At the GGA-PBE level, ordered Hf0.25Zr0.75S2 [P-4m2, no. 115] shows a calculated smallest direct gap of 0.827 eV.
At the GGA-PBE level, wurtzite AlAs shows a calculated smallest direct gap of 1.679 eV. Measurements on AlAs (cubic, F-43m) find a smallest direct gap of 2.95 eV.
According to RPBE, a sheet of MoTe2 (molybdenum telluride) has a calculated smallest direct gap of 1.018 eV.
According to revPBE, Cd2 Pb1 S1 Se2 [P-3m1, no. 164] has a calculated smallest direct gap of 0.953 eV.
At the optB88-vdW level, Br2 Lu1 O2 Sc1 [P4mm, no. 99] shows a calculated smallest direct gap of 3.690 eV.
At the PBE0@PBE level, ordered Ga0.6Al0.4Sb [Imm2, no. 44] shows a calculated smallest direct gap of 1.666 eV. As measured, Ga0.6Al0.4Sb (alloy, F-43m) has a band gap of 1.16 eV (300 K, cast ingot, p-type 8.6e17 to 2.8e18 cm-3, optical).
According to HSE, MgTiO3 [C2/m] (+4.5% biaxial strain in the (001) plane) has a calculated smallest direct gap of 4.649 eV. As measured, unstrained MgTiO3 (R-3) has a band gap of 3.7 eV (298 K).
According to DFT-LDA, Hf1 O8 Si2 W1 [Imm2, no. 44] (remark: doubtful: the gap is so narrow that the bands may be crossed or inverted) has a calculated smallest direct gap of 0.143 eV.
At the PBE0@PBE level, ordered Ta1.5Nb0.5O5 [Amm2, no. 38] (at a pressure of 3 GPa) shows a calculated smallest direct gap of 5.669 eV.
According to GGA-PBEsol, Cd1 Pb1 Se1 Te1 [R3m, no. 160] (remark: doubtful: the gap is so narrow that the bands may be crossed or inverted) has a calculated smallest direct gap of 0.758 eV.
At the GGA-PBEsol level, Ge1 O6 Ti2 [C2, no. 5] shows a calculated smallest direct gap of 3.719 eV.
At the HSE06@PBE level, ordered Sn0.5Ge1.5SiN4 [Pm, no. 6] (+3.6% (001) biaxial strain, out-of-plane dimension fixed) shows a calculated smallest direct gap of 3.193 eV.
According to HSE06@PBE, Zn2SSe [P-4m2] (-2.4% biaxial strain in the (001) plane) has a calculated smallest direct gap of 2.739 eV.
At the GGA-PBEsol level, C5 Si4 Zr1 [I-4, no. 82] shows a calculated smallest direct gap of 1.925 eV.
According to DFT-LDA, Cd3Mg4O7 [Imm2] (+1% uniaxial strain along [010]) has a calculated smallest direct gap of 1.098 eV.
At the HSE06@PBE level, O2 Si1 [Cc, no. 9] (at a pressure of 4 GPa) shows a calculated smallest direct gap of 7.788 eV. Measurements on O2 Si1 (P42/mnm) at ambient pressure find an optical gap of 8.75 eV (single crystal, 290 K, optical absorption threshold).
At the GGA-PBEsol level, Cs3ScBr6 (cesium scandium bromide) [Fm-3m, no. 225] shows a calculated smallest direct gap of 3.381 eV.
According to PBE0@PBE, intermetallic SrMg2Bi2 [P-3m1, no. 164] has a calculated smallest direct gap of 1.739 eV.
According to HSE06@PBE, PbCd2F6 (lead cadmium fluoride) [I4/mmm, no. 139] ((001) biaxial strain, ε = +1.5%) has a calculated smallest direct gap of 4.767 eV.
At the GGA-PBE level, Pb2SnSe4 (lead tin selenide) [Ama2, no. 40] shows a calculated smallest direct gap of 1.404 eV.
At the GGA-PBEsol level, open-framework Si (Si24) [Cmcm, no. 63] shows a calculated smallest direct gap of 0.518 eV. Experiment gives it a smallest direct gap of 1.39 eV (powder, optical absorption edge).
According to HSE06@PBE, LiNb2AgO6 [R32] (+2% uniaxial strain along [0001], other dimensions held) has a calculated smallest direct gap of 3.312 eV.
At the AM05 level, Ga1 Ge2 Sb1 Te5 [Cm, no. 8] shows a calculated smallest direct gap of 0.365 eV.
At the GW (G₀W₀@PBE) level, ordered CuIn0.5Ga0.5O2 [P-3m1, no. 164] (lattice fixed to that of Cu2InAlO4) shows a calculated smallest direct gap of 2.203 eV.
At the HSE level, B1 In3 N4 [Pm, no. 6] shows a calculated smallest direct gap of 1.164 eV.
According to HSE06@PBE, Al4 Ga4 N1 P7 [Cm, no. 8] (shear strain of +1.2% between the [001] and [010] directions) has a calculated smallest direct gap of 0.904 eV.
According to GGA-PBE, Br6 Cs2 Se1 [Fm-3m, no. 225] (uniaxial [111] strain of +2.4%) has a calculated smallest direct gap of 2.092 eV.
According to HSE, HfSSe [P3m1] has a calculated smallest direct gap of 2.423 eV.
According to rSCAN, ordered Ge0.5Si2.5N4 [Pm, no. 6] ((001) biaxial strain, ε = -1%) has a calculated smallest direct gap of 4.870 eV.
At the WC level, a sheet of S1 Se1 Zr1 shows a calculated smallest direct gap of 1.198 eV.
At the HSE06+D3(BJ) level, a sheet of LiCuBr2 (-1% uniaxial strain in its plane, at right angles to a shortest lattice vector) shows a calculated smallest direct gap of 4.057 eV.
At the HSE06@PBE level, a sheet of Bi1 Ge1 S4 Sb1 shows a calculated smallest direct gap of 1.329 eV.